Calculated properties

The neutral Se_i defect in Zn5S2SeTe2 in No. 8 (relative to the pure elements, supercell of 30 atoms) was studied in PBEsol, where its formation energy equals 1.88 eV. The neutral Li_i defect in NbVI6 in No. 162 (24-atom simulation cell) was studied in HISS (remark: doubtful), where its calculated largest energy gap near the Fermi level equals 0.696 eV. Ti2Te3Se3 in No. 6 was studied in rev-vdW-DF2, where its volume equals 24.1 Å³/atom. Within HSE12s, a RuIr2Cu2Al4(100) slab in No. 119 (thickness t = 6.1 Å) (remark: doubtful: it includes the strain energy of another functional's geometry) is found to have a γ_surf of 0.44 J/m². Pb4Se3Te in No. 65 was studied in revTPSS, where its calculated largest energy gap near the Fermi level equals 0.304 eV and its calculated energy separation between the highest filled and lowest empty states equals 0.304 eV. Within LDA, a CuNiSbS3(010) slab in No. 19 (thickness t = 11.1 Å) is found to have an electron affinity of 4.95 eV. Ir4Ni in R-3m was studied in PET-OMat-S (machine-learned potential), where its elastic stiffness constant C44 equals 157.6 GPa, its ν (Hill average) equals 0.252, its longitudinal wave speed c_L in a polycrystal equals 5.231 km/s, its transverse wave speed c_T in a polycrystalline solid equals 3.011 km/s and its elastic Debye temperature θ_D equals 414.1 K. wolframite-type GaTaO4 in P2/c was studied in DD-r²SCANH+SOC, where its calculated largest energy gap near the Fermi level equals 6.022 eV and its calculated energy separation between the highest filled and lowest empty states equals 6.022 eV. Measurements on it find a band gap of 4.61 eV (powder, diffuse reflectance). Within r²SCAN+D3(BJ), the neutral H_i defect in Rb2PdH6 in No. 225 (relative to the pure elements, supercell of 36 atoms) is found to have a formation energy of 0.87 eV. The (100) surface of TaPd8 in I4/mmm (16.5 Å film) was studied in r²SCAN+SOC, where its work function φ equals 4.66 eV. Within HSE06, a ScBiSe3(010) slab in No. 11 (thickness t = 3.9 Å) is found to have a mean nearest-neighbour distance of 2.581 Å, a film thickness measured between the outermost atomic centers of 3.179 Å and a min. internuclear distance of 2.524 Å. Within r²SCAN+SOC, the Zr_Y defect (next to 3 S, 1 Se and 2 Si) in Y4SiSeS2 in No. 10 (sublattice concentration 1/16) is found to have an average DOS within approximately ±0.4 eV of the Fermi level of 0.334 states/eV per atom. The neutral Vac_Zn defect in Zr3AgZn2 in No. 123 (relative to the pure elements, supercell of 24 atoms) was studied in PBEsol, where its formation energy equals 1.79 eV. The neutral Vac_Zr defect (site 1 of 2) in MgZr3Pd12 in No. 123 (32-atom simulation cell) was studied in r2SCAN, where its mean outward relaxation of the nearest neighbours around the defect equals -0.025 Å and its max. displacement of host atoms equals 0.197 Å. Within HSE06+D3, a freestanding sheet of In4S2Se3Te in No. 6 (2-layer stack) is found to have an energy of cleavage of 0.22 J/m². Within LDA, ScIn2CrO6 in No. 146 is found to have a highest spin magnetic moment among all atomic sites of 2.969 μ_B. Within r2SCAN, the Ge_As defect in Sc5Co2As in No. 69 (sublattice concentration 1/4) is found to have an average DOS within approximately ±0.4 eV of the Fermi level of 0.944 states/eV per atom. Within HSE06, the Fe_Cu defect in CuCr2Te4 in No. 141 (sublattice concentration 1/4) is found to have a highest spin magnetic moment among all atomic sites of 3.511 μ_B. Within HSE06, the neutral Ta_i defect in La2TaN3O in No. 71 (35-atom simulation cell) is found to have a calculated largest energy gap near the Fermi level of 1.099 eV and a calculated energy separation between the highest filled and lowest empty states of 0.000 eV. Within AM05, a film with its surfaces parallel to the (001) planes of Ti5MoMn6 (approximately 12 Å thick, {110} in cubic notation, with hafnium replacing the outermost titanium) is found to have a calculated energy gap of 0.00 eV. Within vdW-DF3-opt1, Ti2SnS4Te2 in No. 8 is found to have an average DOS within approximately ±0.4 eV of the Fermi level of 0.324 states/eV per atom. Within r2SCAN, the (100) surface of Cu2BSe3 in Cmc21 (16.4 Å film) is found to have a γ_surf of 0.37 J/m². A neutral Au interstitial in La4Pt3Au in Pmm2 (32-atom cell) was studied in PBEsol, where its average DOS within approximately ±0.4 eV of the Fermi level equals 0.706 states/eV per atom. Within r²SCAN+D3(BJ)-ATM, Zr4CN3 in No. 2 is found to have an average DOS within approximately ±0.4 eV of the Fermi level of 0.283 states/eV per atom. an AgCuGeSe3(010) slab in No. 9 (thickness t = 6.0 Å) was studied in HSE06, where its calculated minimum direct band gap equals 0.660 eV. Within vdW-DF-cx, Ni3V2O8 in Cmce (remark: doubtful: it includes the strain energy of another functional's geometry) is found to have an E_form of -1.78 eV/atom. Within HISS, the neutral P_In defect (site 3 of 5) in In5AlP3Sb3 in No. 8 (36-atom simulation cell) (remark: doubtful: the k-mesh, or the interpolation on it, may be too coarse) is found to have a calculated largest energy gap near the Fermi level of 0.908 eV and a calculated energy separation between the highest filled and lowest empty states of 0.908 eV. The W_Sc defect in SrScPt2In in No. 119 (sublattice concentration 1/5) was studied in r²SCAN+D3(BJ)-ATM, where its substitution energy E_sub equals 3.38 eV. Within rVV10, MgMn2Cl6 in No. 12 (remark: not the ground state; doubtful) is found to have a hole effective mass (harmonic mean over directions) of 2.851 m₀. The Pt_Pd defect (next to 6 Ag, 4 Pd and 2 Sn) in Pd3Ag2Sn in No. 10 (sublattice concentration 1/12) was studied in r2SCAN, where its substitution energy E_sub equals 0.15 eV. A freestanding sheet of Hf2NbTe6 in No. 12 (2-layer stack) was studied in r²SCAN+D3(BJ), where its work function φ equals 4.77 eV. Within PBEsol+DMFT, CoPd3 in No. 139 is found to have a calculated energy gap of 0.00 eV.